Simulation summary

DFT (PBE) predicts that Ga4 Te1 [P-42_1c] (remark: doubtful: it includes the strain energy of another functional's geometry) has an energy of formation of 0.07 eV/atom.
MACE-MPA-0 (machine-learned potential) predicts that CuCdScO3 [P3m1] has an energy of formation of -1.84 eV/atom.
MACE-MPA-0 (machine-learned potential) predicts that Ca1 La1 O6 Ru2 [Fm-3m] has an energy of formation of -1.96 eV/atom.
DFT (PBEsol) gives Li2 O5 Si2 [I4_1/a] an energy of formation of -2.61 eV/atom. When Li2 O5 Si2 (Ccc2) is measured, the formation enthalpy is -2560 kJ/mol (powder, 298.15 K, hydrofluoric acid solution calorimetry).
DFT-LDA gives Au1 Li1 Sb1 [P-43m] (remark: doubtful: it includes the strain energy of another functional's geometry) an energy of formation of -0.21 eV/atom.
DFT (PBEsol) gives BaIrAgIn2 [I4mm] an energy of formation of -0.22 eV/atom.
DFT (PBEsol) predicts that C5 Sn6 [C2/m] has an energy of formation of 1.13 eV/atom.
PBEsol+D3(BJ) gives Ga2 In1 P3 [P3m1] an energy of formation of -0.26 eV/atom.
DFT-LDA predicts that Zr2TiN3 [P2/m] (remark: doubtful: it includes the strain energy of another functional's geometry) has an energy of formation of -2.10 eV/atom.
DFT (PBE) gives In1 Ni6 Sn1 [P4/mmm] an energy of formation of -0.12 eV/atom.
PET-OMAD-S (machine-learned potential) gives Hf2TiMoN4 [P4mm] an energy of formation of -1.52 eV/atom.
DFT (PBE) predicts that a two-dimensional (2D) nanosheet of Hf1 Sn1 Te8 Zr2 has an energy of formation of -0.64 eV/atom.
DFT-LDA gives B2 In1 N3 [Cmcm] (remark: doubtful: it includes the strain energy of another functional's geometry) an energy of formation of -0.57 eV/atom.
DFT (PBE) gives O4 Si1 Zr1 [P2_1/m] an energy of formation of -2.90 eV/atom. In the lab, O4 Si1 Zr1 (zircon, I41/amd) shows a formation enthalpy of -2033.4 kJ/mol, or -3.5125 eV/atom.
DFT (PBE) predicts that TaNbMoP3 [R3] has an energy of formation of -0.87 eV/atom.
DFT-LDA gives a two-dimensional (2D) nanosheet of Ga1 Se1 an energy of formation of -0.54 eV/atom.
TPSS predicts that PbAl2TiO6 [P4/mmm] (remark: doubtful: it includes the strain energy of another functional's geometry) has an energy of formation of -2.31 eV/atom.
DFT (PBEsol) predicts that Cd6 S3 Se2 Te1 [P3m1] (remark: doubtful: it includes the strain energy of another functional's geometry) has an energy of formation of -0.53 eV/atom.
DFT-LDA predicts that As3 Mn4 Na4 P1 [P4mm] (remark: doubtful: it includes the strain energy of another functional's geometry) has an energy of formation of -0.39 eV/atom.
DFT (PBEsol) gives Ag1 As1 Be1 [P6_3/mmc] an energy of formation of 0.17 eV/atom.
SevenNet-l3i5 (machine-learned potential) gives C1 Si5 [P3m1] an energy of formation of 0.22 eV/atom.
DFT-LDA predicts that Co1 Ni1 Pt2 [Cmmm] (remark: not the ground state) has an energy of formation of -0.05 eV/atom.
r2SCAN meta-GGA gives InGaAsSb [I-4m2] an energy of formation of -0.28 eV/atom.
DFT (PBE) predicts that Sb4 Si3 [P6_3/m] has an energy of formation of 0.37 eV/atom.